Computed values

DFT (PBEsol) run on trigonal NbTaGe [P3m1, No. 156] (remark: without LO-TO splitting) finished: top zone-centre optical mode = 278 cm-1
DFT (PBEsol) run on rock-salt strontium sulphide, at 8 GPa finished: G_VRH = 42.38 GPa, E_Hill = 109.2 GPa, elastic stiffness constant C11 = 205.3 GPa, elastic stiffness constant C12 = 26.17 GPa, elastic stiffness constant C44 = 24.34 GPa
DFT (r2SCAN) run on hcp Sc [P63/mmc] finished: elastic stiffness constant C33 = 97.44 GPa, elastic stiffness constant C44 = 24.63 GPa, free-carrier plasma energy averaged over all directions = 3.799 eV, in-plane Drude plasma frequency = 3.103 eV, unscreened plasma frequency along c = 4.904 eV, direction-averaged ρλ = 9.051 10⁻¹⁶ Ω m² [expt.: C33 107 GPa (hcp, 300 K), C44 27.5 GPa (single crystal, 300 K)]
PET-OMAD-S (machine-learned potential) run on rock-salt barium monoxide [Fm-3m, No. 225], at 1.5 GPa (remark: without LO-TO splitting) finished: top zone-centre optical mode = 97 cm-1 [expt.: BaO (Fm-3m) at ambient pressure: highest zone-centre phonon 146 cm⁻¹ (infrared TO mode)]
PET-OMat-S (machine-learned potential) run on tetragonal NiRuHfSi2 [I-4m2, No. 119] finished: K_0 = 186 GPa
PBE+SOC run on alpha-NaFeO2-type sodium indate [R-3m, No. 166], on the lattice of CuInO2 finished: calculated E_g = 1.2 eV [expt.: unstrained NaInO2 (R-3m): band gap 3.9 eV (powder)]
HSE06@PBE run on tetragonal ordered Al0.5In0.5P [P-4m2, No. 115] finished: calculated E_g = 2.3 eV [expt.: Al0.5In0.5P (alloy, F-43m): smallest direct gap 2.61 eV (film, 6e+17 carriers per cm³, p-type cladding layer in laser structure, photoreflectance)]
DFT (PBEsol) run on AuCd-type PtMo finished: electronic density of states near the Fermi level (within about 0.2 eV) = 0.710 states/eV per atom, avg. Fermi velocity v_F = 3.777 10⁵ m/s, free-carrier plasma energy averaged over all directions = 5.101 eV, direction-averaged ρλ = 9.104 10⁻¹⁶ Ω m²
DFT (r2SCAN) run on tetragonal SnCsP [P4/nmm, No. 129] finished: hole effective mass (harmonic mean over directions) = 1.114 m₀
HSE06@PBE run on hexagonal MoMgN2 [P63/mmc, No. 194], at 12 GPa finished: calculated E_g = 1.5 eV
DFT (PBEsol) run on hexagonal AlMoTiC [P63mc, No. 186] (remark: without LO-TO splitting) finished: top zone-centre optical mode = 692 cm-1
DFT-LDA run on hcp yttrium [P63/mmc, No. 194], at 4 GPa finished: V/N = 28 Å³/atom [expt.: Y (P63/mmc) at ambient pressure: volume 33.18 Å³/atom (diffraction)]